crystal	symmetry	case	experiment	method	calculated largest energy gap near the Fermi level [eV]	calculated highest occupied to lowest unoccupied eigenvalue gap [eV]
La₃BiO₃	C2/m	S at the O position (SO) (site 3 of 3), 16.7% S doping	-	hybrid DFT (HSE06)	0.694	0.694
chalcopyrite CdGeAs₂	-	-	band gap 0.57 eV	hybrid DFT (HSE06)	0.437	0.437
chalcopyrite CuInSe₂	-	Li at the In position (LiIn), substitution level 1/10	undoped CuInSe2 (chalcopyrite, I-42d): band gap 1.01 eV (quoted experimental gap-composition relation)	hybrid DFT (HSE06)	0.884	0.000
InAl3N3P	Pm	neutral P-on-N antisite (site 3 of 3), 32-atom cell	-	hybrid DFT (HSE06)	1.118	1.118